Simulation summary

[GGA-PBE] orthorhombic As2CdSn [Pmc2_1, orthorhombic]: mean atomic volume = 29.4 A^3/atom
[r2SCAN meta-GGA] orthorhombic BiFeO3 [Pcca, orthorhombic]: largest local moment = 3.60 Bohr magnetons, volume magnetization μ0M = 0.00 T, energy change from FM to the most stable non-FM ordering = -249 meV per magnetic atom [experiment: BiFeO3 (rhombohedral R3c): saturation magnetisation 0.0149 T (film, 298 K, weak ferromagnetism, maximum field 30 kOe, substrate contribution subtracted, magnetic hysteresis loop); BiFeO3 (R3c): ordered moment 3.9 μB (for Fe, give or take 0.2, including the spin that spreads onto neighbouring oxygen, at 5 K, by inelastic neutron scattering, on a single crystal)]